Calculated properties

| compound | space group | case | method | remark | result | expt. |
|---|---|---|---|---|---|---|
| Na2 S1 | - | (111) film, approximately 11 Å thick, with Ag on the outermost Na sites | PBE+D3(BJ) | - | VBM depth below vacuum 5.32 eV | - |
| As1 B2 P1 | P-4m2 | neutral hydrogen at an interstitial site, supercell size: 32 atoms | r2SCAN | - | largest host-atom relaxation distance 0.475 angstrom | - |
| Zr2Zn | - | (100) film, about 8 Å thick | PBE | - | near-Fermi-level density of states (DOS, window half-width ≈ 0.2 eV) 1.192 states/eV per atom | - |
| N3 Ti1 V1 Zr1 | P3m1 | - | r2SCAN | without LO-TO splitting | ω_max(Γ) 591 cm-1 | - |
| Pb1 Pd1 Ru1 Zn1 | P4mm | (110) surface plane, 4.6 Å thick layer | PBEsol | - | mean NN distance 2.564 angstrom; z_max − z_min of the slab's atomic positions 3.784 angstrom; shortest interatomic distance 2.461 angstrom | - |
| antiferrodistortive SrTiO₃ | - | (100) surface plane, 11.0 Å thick layer | r2SCAN | - | calculated smallest valence-to-conduction band gap at the same k-point 2.941 eV | bulk SrTiO3 (perovskite, I4/mcm): band gap = 3.26 eV (single crystal, 3 K, optical absorption) |
| ordered Sn₀.₇₅Si₀.₂₅S₀.₂₅Se₁.₇₅ | P1 | - | r2SCAN | - | mass density 4.376 g/cm³; mean NN distance 2.402 angstrom; a 6.068 angstrom; cell parameter along the b axis 6.570 angstrom; unit-cell parameter c 10.83 angstrom; mean separation ⟨d⟩ between tin and its 4 closest neighbors 2.529 angstrom | - |
| orthorhombic MgSiN₂ | - | (010) surface plane, 12.9 Å thick layer | AM05 | - | calculated E_gap 3.15 eV | bulk MgSiN2 (wurtzite-type superstructure, orthorhombic, Pna21): band gap = 5.6 eV (powder, X-ray absorption and emission spectroscopy) |
| Cl6 Cs2 Te1 | Fm-3m | (111) surface plane, 5.8 Å thick layer | PBE | - | VBM depth below vacuum 5.91 eV | - |
| ScIn3N4 | P4/mmm | neutral In-on-Sc antisite, under -3% of biaxial strain in the (001) plane, 32-atom cell, from the pure elements | r2SCAN | doubtful: it includes the strain energy of another functional's geometry | formation enthalpy 4.20 eV | - |
| Al1 As1 Ga2 Li2 | P3m1 | (11-20) surface plane, 8.5 Å thick layer | PBE+D3(BJ) | doubtful: it includes the strain energy of another functional's geometry | surface energy γ 0.90 J/m2 | - |
| NiSi2 | I4/mcm | (100) surface, 11.0 Å film | PBEsol | - | workfunction 4.97 eV | NiSi2 (Fm-3m): work function = 5.03 eV |
| Hf1 Pt1 Si2 | Pmn2₁ | neutral platinum vacancy, relative to the pure elements, supercell of 32 atoms | MACE-MPA-0 (machine-learned potential) | - | formation enthalpy 1.66 eV | - |
| MgSc | R-3m | neutral Mg interstitial, 32-atom cell, Sc-rich | PBEsol | - | formation enthalpy 1.70 eV | - |
| vacancy-ordered double perovskite Cs₂MoCl₆ | - | - | PBEsol | doubtful | near-Fermi-level density of states (DOS, window half-width ≈ 0.4 eV) 0.415 states/eV per atom; spin polarisation near the Fermi level 99.55 % | - |
| Br3 In1 | C2/m | sheet, 2 monolayers | LDA | - | hole effective mass (harmonic mean over directions) 2.326 m_0 | - |